Calculated properties

1. ordered Sr2BO3Br0.5Cl0.5 (P3m1, No. 156), cell parameters taken from Ba4B2O6BrCl: DFT-r2SCAN theoretical smallest direct gap 3.669 eV
2. ordered BeSnP1.5Sb0.5 (C2, No. 5): PBEsol+D3(BJ) theoretical smallest direct gap 0.489 eV
3. MgS (P3m1, No. 156): DFT-HSE06 theoretical smallest direct gap 4.530 eV
4. Li2TlAsI6 (R-3, No. 148): evGW0@r2SCAN theoretical smallest direct gap 3.284 eV
5. Hg3SeTe2 (I-4m2), -1.5% uniaxial strain along [100]: LDA+SOC (remark: doubtful: the gap is so narrow that the bands may be crossed or inverted) theoretical smallest direct gap 0.042 eV
6. NaHSe (C2, No. 5), cell parameters taken from NaHS: DFT-PBEsol theoretical smallest direct gap 2.553 eV
7. ordered Na0.5Rb0.5LaTe2 (P2/m, No. 10): B3LYP theoretical smallest direct gap 2.791 eV, shear modulus (Hill average) 13.29 GPa, Young's modulus (Hill average) 33.62 GPa, Poisson's ratio (Hill average) 0.265, longitudinal speed of sound in a polycrystal 3.007 km/s, transverse speed of sound in a polycrystal 1.701 km/s
8. BaSe3 (P-421m, No. 113), pressure: 1.5 GPa: ωB97X theoretical smallest direct gap 6.734 eV [expt.: BaSe3 (P-421m) at ambient pressure: smallest direct gap = 1.7 eV (powder, optical absorption edge)]